Calculated properties

formula, symmetry, case, method, remark, ω_max(Γ) [cm^-1], experiment
RbGeO6I, P312, -, GGA-PBEsol, without LO-TO splitting, 685, -
Ag2HgGeTe4, I-42m, fixed Ag2HgSnTe4 cell, GGA-PBEsol, without LO-TO splitting, 201, -
ilmenite NiTiO3, R-3, "-1.5% uniaxial strain along [0001], other dimensions held", B3LYP, not the ground state; without LO-TO splitting, 715, "unstrained NiTiO3 (R-3): highest zone-centre phonon = 705 cm⁻¹ (powder, Raman spectroscopy)"
TaSi2C3, I-4m2, -, SevenNet-l3i5 (machine-learned potential), without LO-TO splitting, 749, -
L12-ordered Fe3Pt, -, (110) in-plane biaxial strain of +2.4%, MACE-MPA-0 (machine-learned potential), without LO-TO splitting, 216, -
CdBeSSe, P-4m2, -, r²SCAN, without LO-TO splitting, 544, -
InGaS3, Cmc21, -, PET-OMat-S+D3(BJ) (machine-learned potential), without LO-TO splitting, 377, -
Ga4InAs5, I-4m2, -, GFN1-xTB (tight binding), without LO-TO splitting, 254, -
Cs2ZnCl4, I4/mmm, -, PBEsol+D3(BJ), without LO-TO splitting, 227, -
SrInBi, P3m1, -, GGA-PBEsol, without LO-TO splitting, 123, -
TaTi2SiC4, P3m1, -0.8% strain applied along the [0001] axis, r²SCAN, without LO-TO splitting, 773, -
Bi2S2BrI, Pmm2, -, r2SCAN+D4, without LO-TO splitting, 220, -